Calculated properties

GGA-PBEsol run on monoclinic Na2BeSiO4 in Pc, #7 finished: conduction-band effective mass = 0.47 m_0
CHGNet 0.3.0 (machine-learned potential) run on SnSSe, nanosheet, ε_biax = +1% in plane finished: lowest optical-branch frequency at the BZ center (negative for an imaginary mode) = 103.7 cm-1
r²SCAN run on trigonal W2Ta in P-3m1, #164, with the lattice vectors of W2Mo finished: lowest optical-branch frequency at the BZ center (negative for an imaginary mode) = 158.5 cm-1
PBE+D3(BJ) run on trigonal TaW2MoS8 in P3m1, #156 finished: a-axis length = 3.190 Å, c lattice constant = 24.09 Å, density ρ = 7.049 g/cm^3, mean nearest-neighbor separation = 2.420 Å
PET-OMat-S (machine-learned potential) run on orthorhombic IrPt7 in Cmmm, #65, (001) plane strained biaxially by -0.5% finished: strain-induced change in total energy = 0.482 meV/atom, average of the two in-plane principal stresses (tension taken as positive) = -1.008 GPa
MACE-MPA-0 (machine-learned potential) run on tetragonal YSc2InN4 in P4/mmm, #123 finished: lowest optical-branch frequency at the BZ center (negative for an imaginary mode) = 98.12 cm-1
PBE+D3(BJ) run on hexagonal MoPBr in P-6m2, #187, 3 GPa finished: a-axis length = 3.150 Å, c lattice constant = 11.99 Å, density ρ = 6.663 g/cm^3, mean nearest-neighbor separation = 2.522 Å, shortest Mo–X distance (X in the first shell) = 2.428 Å, largest Mo–ligand distance in the first coordination shell = 2.616 Å
GGA-PBEsol run on orthorhombic BaSi in Cmcm, #63, +3% biaxial (001) strain at constant perpendicular cell length (remark: doubtful) finished: Fermi-surface average of vF = 3.052 10⁵ m/s
GGA-PBE run on rhombohedral Zn7S2Se5 in R3m, #160 finished: volume per atom = 22.6 A^3/atom
GGA-PBE run on ordered AsSeBr0.25Cl0.25I0.5, nanosheet finished: hole effective mass mh* harmonically averaged over directions = 0.960 m_0
GGA-PBEsol run on 413 MAX phase Ti4AlN3 finished: volume per atom = 11.1 A^3/atom [measured: volume 11.33 Å³/atom (diffraction)]
r²SCAN run on tetragonal Ti2HgN2 in P4mm, #99 finished: volume per atom = 16.5 A^3/atom
GGA-PBE run on hexagonal Er3Hf6Mo4Ni in P6_3/mmc, #194 finished: volume per atom = 20.9 A^3/atom
MACE-MPA-0 (machine-learned potential) run on rhombohedral BaPbH6 in R-3m, #166, 8 GPa finished: volume per atom = 11.9 A^3/atom
GGA-PBEsol run on tetragonal BaFe2PAs in I4mm, #107, +1.2% uniaxial deformation along [110] finished: calculated band gap Eg = 0.00 eV
PW91 run on stannite Ag2ZnSiS4 finished: calculated min. direct gap = 1.310 eV [measured: Ag2ZnSiS4 (Pc): optical gap 3.28 eV (at an unstated temperature, by diffuse reflectance spectroscopy)]